Calculated properties

| crystal | space group | case | theory | remark | result | lab value |
|---|---|---|---|---|---|---|
| wurtzite ZnTe | P63mc | (10-10) face, 14.8 Å thick film | DFT (PBE) | - | calculated band gap 1.45 eV | ZnTe (P63mc): band gap = 2.3 eV (nanostructure, micro-photoluminescence of single nanowires at room temperature) |
| Mg2SiSe6S | R3 | - | HSE06 hybrid DFT | - | calculated min. direct gap 1.720 eV | - |
| AgZn | R-3m | - | DFT (PBEsol) | - | cell parameter a 2.841 angstrom; cell length c 13.14 angstrom; ρ_calc 9.390 g cm⁻³; average nearest-neighbour interatomic distance 2.737 angstrom; average bond length from Ag to its 12 closest atoms 2.789 angstrom | - |
| willemite-II Si3N4 | - | O atom occupying a N lattice site, sublattice concentration 1/16 | DFT (PBE) | doubtful: it includes the strain energy of another functional's geometry | substitution energy 0.79 eV | - |
| MnBi2Se2Te2 | R3m | two-dimensional crystal, 2-layer-thick film | PBE+D3(BJ) | doubtful | VBM depth below vacuum 4.08 eV | - |
| MgSn5O6 | Pmm2 | sheet, 1 layer | SevenNet-l3i5+D3(BJ) (machine-learned potential) | doubtful: it relaxed to a cell whose proportions differ from the given one's by over 8% | cleaving energy 0.40 J m-2 | - |
| InAl4P3As2 | Cm | - | SCAN | - | calculated largest gap near EF 1.569 eV; calculated HOMO-LUMO gap 1.569 eV | - |
| Mg4PBr5 | P-62m | - | r2SCAN meta-GGA | - | average volume per atom 28.2 Å³/atom | - |
| CoNi3Si8 | Pm-3m | neutral Ni on the Si site, simulation box of 24 atoms | DFT-LDA | - | density of states N(E) averaged over approximately EF ± 0.4 eV 0.318 states/eV per atom | - |
| 2H-WS2 | P63/mmc | sheet, 5 layers | PW91 | - | electron affinity χ 4.09 eV | WS2 (R3m): electron affinity = 3.62 eV (film, 1 layer, inverse photoemission with UPS) |
| rhombohedral Ca3SiO5 | R3m | N substituting for O (site 1 of 9), 1 in 15 | DFT (PBEsol) | - | substitution energy 5.56 eV | - |
| GeSb2Te4 | R3m | two-dimensional crystal, 2-layer-thick film | DFT-LDA | doubtful | work function φ 4.43 eV | - |
| Lu2GeSiO7 | Cm | - | HSE06 hybrid DFT | - | calculated band gap 6.14 eV | - |
| Li4Cd2SiGeO8 | Pm | neutral Li monovacancy (site 1 of 2), simulation box of 32 atoms | DFT (PBEsol) | - | total spin moment per cell 1 Bohr magnetons; largest atomic spin magnetic moment 0.153 Bohr magnetons | - |
| Rh | Fm-3m | Au substituting for Rh, 1 in 27 | DFT (PBE) | doubtful: it includes the strain energy of another functional's geometry | substitution energy 0.69 eV | - |
| IrO2 | P42/mnm | - | MACE-MPA-0 (machine-learned potential) | - | average volume per atom 11.1 Å³/atom | volume = 10.68 Å³/atom (diffraction) |
| antifluorite Be2B | - | (111) face, 15.8 Å thick film | DFT (PBEsol) | - | density of states N(E) averaged over approximately EF ± 0.2 eV 0.321 states/eV per atom | - |
| BiTeCl | P63mc | two-dimensional crystal, 2-layer-thick film | HSEsol | - | calculated band gap 1.64 eV | bulk BiTeCl (polar hexagonal layered, P63mc): band gap = 0.7 eV (optical spectroscopy) |
| SnSSe | P63mc | two-dimensional crystal, 2-layer-thick film | r2SCAN+D3(BJ) | - | average nearest-neighbour interatomic distance 2.627 angstrom; vertical distance between the top and bottom atoms 9.130 angstrom; mean spacing of neighbouring layers 6.091 angstrom | - |
| BiSbS3 | P21/m | sheet, 2 layers | DFT-LDA | - | electron affinity χ 5.30 eV | - |
| Sc2GaN3 | Cmc21 | - | SevenNet-l3i5 (machine-learned potential) | doubtful | average volume per atom 12.8 Å³/atom | - |
| Cd2SnO4 | Fd-3m | neutral Sn vacancy, 28-atom cell | r2SCAN meta-GGA | - | total spin moment per cell 4.002 Bohr magnetons; largest atomic spin magnetic moment 0.710 Bohr magnetons | - |
| MgZn3Ge4O12 | C2 | - | DFT (PBE) | - | enthalpy of formation -1.70 eV per atom | - |
| ordered Ge0.9Si0.1 | R3m | Al atom occupying a Si lattice site, sublattice concentration 1/4 | DFT (PBEsol) | - | cell parameter a 3.998 angstrom; cell length c 49.05 angstrom; mean dopant-site bond length (CN = 4) 2.451 angstrom; volume change per atom 0.594 % | - |